Calculated properties

PBEsol gives bismuth monotelluride in Fm-3m a V/N of 32.7 Å³ per atom. Measurements on BiTe (Fm-3m) find a volume of 33.85 Å³/atom (diffraction).
RPBE gives LaBiFe2O6 in R3 a magnetic moment per atom of 0.00 Bohr magnetons per atom.